Simulation summary

Q: What does DFT-LDA give for Sn3Pb2Si (space group P3m1)?
A: The mean atomic volume is 32 A^3/atom.

Q: What does PET-OMat-S (machine-learned potential) give for ZrSi2N4 (space group R3m) (+2.4% biaxial strain in the (0001) plane)?
A: The ΔE vs. the undeformed cell is 16.03 meV per atom and the average in-plane stress (tensile positive) is 7.701 GPa.

Task: estimate the DFT (PBE) result for orthorhombic Na2CdGeO4 (space group Pmm2, orthorhombic).
Answer: formation energy from the elements -1.3 eV/atom

Task: estimate the EAM (force field) result for Au2Cu (space group P-3m1) (+1.5% biaxial strain in the (0001) plane).
Answer: mean atomic volume 15 A^3/atom

Task: estimate the vdW-DF-C09 result for hexagonal B2NAs (space group P-6m2, hexagonal) (lattice parameters set to B2NP values).
Answer: density of states within about 0.2 eV of the Fermi energy 0.013 states/eV per atom

Task: estimate the DFT (PBEsol) result for rhombohedral NiPt (space group R-3m, rhombohedral) (spin polarization neglected) (remark: doubtful).
Answer: density of states within about 0.4 eV of the Fermi energy 1.827 states/eV per atom

Q: What does DFT-LDA give for ZrSi2C3 (space group P3m1) (on the lattice of TiSi2C3)?
A: The hole conductivity effective mass (directional harmonic mean) is 2.001 mₑ.

Q: What does DFT (PBEsol) give for rhombohedral HfSi4CGe4 (space group R3m, rhombohedral)?
A: The mean atomic volume is 20 A^3/atom.

Q: What does Stillinger-Weber (force field) give for Cd4Zn2S5Te (space group P3m1)?
A: The elastic stiffness constant C44 is 32.81 GPa.

Q: What does AM05 give for rutile GeO2 (space group P42/mnm) (+1% biaxial strain in the (001) plane, other dimensions held)?
A: The ΔE vs. the undeformed cell is 2.543 meV per atom and the average in-plane stress (tensile positive) is 3.981 GPa.

Q: What does DFT (PBEsol) give for KLuHf2O6 (space group Amm2) (at 8 GPa)?
A: The computed energy band gap is 4.1 eV.

Task: estimate the PET-MAD-S 1.6 (machine-learned potential) result for cubic Co3S4 (space group Fd-3m, cubic) ((001) biaxial strain, ε = +1%).
Answer: mean atomic volume 14 A^3/atom
Experimentally, unstrained Co3S4 (Fd-3m) has a volume of 14.84 Å³/atom (diffraction).